DFT results

[GGA-PBEsol] La3Zn4Si2 in P-62m, on the lattice of Sc3Zn4Si2: bulk elastic modulus = 180 GPa
[r²SCAN] tetragonal Cu2InGaTe4 in I-42m: unit-cell parameter a = 6.142 Å, unit-cell edge length c = 12.21 Å, crystallographic density D_x = 5.926 g cm⁻³, average distance from each atom to its closest neighbor = 2.618 Å
[r2SCAN+D4] CO2 phase III, under an applied pressure of 2 GPa: m_e* = 1.33 m0
[PET-OMat-S (machine-learned potential)] cubic TiCoCuAl in F-43m: shear modulus (VRH average) = 52.54 GPa, aggregate Young's modulus Y (VRH) = 141.6 GPa, elastic modulus C11 = 188.4 GPa, elastic modulus C12 = 138.4 GPa, elastic modulus C44 = 85.99 GPa, polycrystalline Poisson's ratio ν (Hill average) = 0.348
[r2SCAN+D3(BJ)] monoclinic W2TiS5Te in Cm: mean atomic volume = 20 Å³ per atom
[HSE] trigonal MgNb2O6 in P-31m (remark: doubtful): orientationally averaged effective hole mass (harmonic average) = 1.679 m0
[r²SCAN] wolframite InTaO4 in P2/c, -1% biaxial strain in the (010) plane: m_e* = 1.05 m0
[OFR2] tetragonal IrAl5 in P4/mmm: mean atomic volume = 15 Å³ per atom
[GGA-PBEsol] Ba3InO in Pm-3m: calculated VBM–CBM gap = 0.0 eV
[r²SCAN] CdP2 in Pna21, at 2 GPa: orientationally averaged effective hole mass (harmonic average) = 0.550 m0
[DFT-LDA] 2H-MoTe2 in P63/mmc, +1.5% biaxial strain parallel to (11-20): calculated VBM–CBM gap = 0.7 eV [lab value: unstrained MoTe2 (2H, P63/mmc): band gap 1.0 eV]
[r2SCAN0] tetragonal CSe2 in P42/mnm, under an applied pressure of 4 GPa: calculated minimum direct band gap = 3.170 eV
[GGA-PBEsol] cubic Cs2LiNF6 in Fm-3m (remark: doubtful): orientationally averaged effective hole mass (harmonic average) = 4.514 m0
[HSE] orthorhombic LiO2Cl in Cmcm (remark: doubtful: it relaxed to a cell whose proportions differ from the given one's by over 8%): E_f = -0.7 eV/atom
[HSE03] bcc In: calculated VBM–CBM gap = 0.0 eV [lab value: In (I4/mmm): band gap 0 eV (a metal, no gap)]
[OFR2] CaCu4SbAs in Cmmm: electronic DOS in a window of about ±0.4 eV centered on the Fermi energy = 0.241 states/eV per atom
[GGA-PBEsol] IrNi in I41/amd: electronic DOS in a window of about ±0.2 eV centered on the Fermi energy = 1.081 states/eV per atom, average v_F = 3.504 10⁵ m/s, shear modulus (VRH average) = 149.6 GPa, aggregate Young's modulus Y (VRH) = 387.5 GPa, elastic modulus C11 = 433.9 GPa, elastic modulus C12 = 259.0 GPa
[rev-vdW-DF2+U] trigonal CsMnVF6 in P312: magnetic moment = 0.8 μ_B/atom
[TASK] Ga2Al2NP3 in Cm, -1% biaxial strain in the (100) plane: orientationally averaged effective hole mass (harmonic average) = 0.307 m0
[HSE] PuGe in Pnma: magnetic moment = 2.9 μ_B/atom
[HSE] Rh4NiCu5 in P3m1, -1% biaxial strain in the (0001) plane: calculated VBM–CBM gap = 0.0 eV
[AK13] Ba2SrO3 in C2/m, C2 order (remark: doubtful): orientationally averaged effective hole mass (harmonic average) = 1.210 m0
[DFT-LDA] Sr2NiAuAl4 in Amm2: calculated VBM–CBM gap = 0.0 eV
[HSE06+D3] monoclinic C5H4F2OS2 in C2/c, +1.5% biaxial strain parallel to (100): calculated minimum direct band gap = 4.537 eV
[r²SCAN] hexagonal CoNi5 in P-62m (remark: without LO-TO splitting): highest phonon wavenumber at q = 0 (without LO–TO splitting) = 290 cm-1
[HSE] CuAg in P21/m (remark: without LO-TO splitting): highest phonon wavenumber at q = 0 (without LO–TO splitting) = 185 cm-1
[GGA-PBEsol] triclinic Co3RuNi4Si4 in P-1, +1% biaxial strain parallel to (100): mean atomic volume = 11 Å³ per atom
[r2SCAN0] Ag2AlGaSe4 in I-4: E_onset (α = 10 μm⁻¹) = 3.901 eV, spectral reflectance at 589 nm = 18.35 %, n at 589 nm = 2.499, optical constant k at λ = 589 nm = 0.000, n at 193 nm = 2.781, optical constant k at λ = 193 nm = 1.395
[r2SCAN+D3(BJ)] trigonal HfTaSTe3 in P3m1: electronic DOS in a window of about ±0.2 eV centered on the Fermi energy = 0.575 states/eV per atom
[optB86b-vdW] monoclinic C6H10O6 in C2, under an applied pressure of 6 GPa: orientationally averaged effective hole mass (harmonic average) = 1.888 m0
[WC] monoclinic Zr4HfCrN6 in C2/m (remark: doubtful: it includes the strain energy of another functional's geometry): E_f = -1.7 eV/atom
[r²SCAN] orthorhombic Hf3NbO8 in Cmmm, -1% uniaxial strain parallel to [001]: distance from Nb to its farthest first-shell neighbor = 2.179 Å, strain averaged over the two transverse directions = 0.385 %